Computed values

MoP (P6̄m2, #187)
functional: r2SCAN+D3(BJ)-ATM
mean atomic volume: 14.3 Å^3/atom
experimental value: volume 14.35 Å³/atom (diffraction)

ordered Al₁.₅Ga₀.₅Se₃ (Cm, #8), +1.5% equibiaxial strain in (001)
functional: PBEsol
mean atomic volume: 27.9 Å^3/atom